Computed values

Compound & Space group & Case & Functional & Result & measured \\
\hline
OTi6 & P-31m, trigonal & +1.2% uniaxial strain parallel to [0001] & LDA & DOS within ~0.2 eV of E_F 0.758 states/eV per atom; energy difference ΔE with respect to the unstrained lattice 1.581 meV per atom; stress along the uniaxial loading direction (positive for tension) 2.703 GPa & - \\
Ag2AlCu & Pmmm, orthorhombic & - & r²SCAN & volume per atom 15.2 Å³/atom & - \\
ordered Rb0.5Cs0.5ZnP & P-3m1, trigonal & - & optB86b-vdW & harmonic mean of the directional hole effective masses 0.177 mₑ & - \\
As2BiLu3 & P-3m1, trigonal & - & HSE & calculated energy band gap 0.00 eV & - \\
zinc blende OZn & - & ε = +2.4% along [001], all other strain components zero & r²SCAN & calculated min. direct gap 1.074 eV & unstrained OZn (zinc blende, F-43m): band gap = 3.27 eV \\
InMnPd2 & Fm-3m, cubic & - & rVV10+SOC & DOS within ~0.2 eV of E_F 0.497 states/eV per atom; highest spin moment of any atom 3.815 μ_B; maximum magnitude of the site-projected orbital moment 0.016 μ_B & ordered moment = 4.3 μB (powder, for Mn, neutron diffraction) \\
HfNbSn & I4/mmm, tetragonal & - & HSE & incompressibility 138 GPa & - \\
Hf3N4Ta & P4/mmm, tetragonal & - & optB88-vdW & volume per atom 11.4 Å³/atom & - \\
PdAlSn & F-43m & - & GGA-PBEsol & DOS within ~0.4 eV of E_F 0.324 states/eV per atom; frequency of the highest optical mode at Γ in the computed cell 235.6 1/cm; mixing enthalpy with respect to Fm-3m PdAl2 and Fm-3m PdSn2 0.320 meV per atom & - \\
ordered In0.125Ga0.875Sb & F-43m, cubic & - & PET-OMat-S (machine-learned potential) & Hill shear modulus 26.51 GPa; VRH-averaged elastic modulus E 65.09 GPa; elastic stiffness constant C11 64.42 GPa; elastic stiffness constant C12 27.50 GPa; elastic stiffness constant C44 33.79 GPa; frequency of the highest optical mode at Γ in the computed cell 205.3 1/cm & - \\
MgHf3N4 & Pm-3m & +3.6% shear strain between [001] and [110] & HSE & DOS within ~0.2 eV of E_F 0.128 states/eV per atom; energy difference ΔE with respect to the unstrained lattice 8.092 meV per atom; shearing stress (τ) 6.387 GPa & - \\
Ca5Mg3Si4 & P-43m, cubic & - & GGA-PBEsol & Hill shear modulus 27.05 GPa; VRH-averaged elastic modulus E 67.18 GPa; frequency of the highest optical mode at Γ in the computed cell 287.2 1/cm; mixing enthalpy with respect to Fm-3m Mg2Si and Fm-3m Ca2Si -14.72 meV per atom; polycrystalline Poisson's ratio ν (Hill average) 0.242; longitudinal wave speed c_L in a polycrystal 6.241 km/s & - \\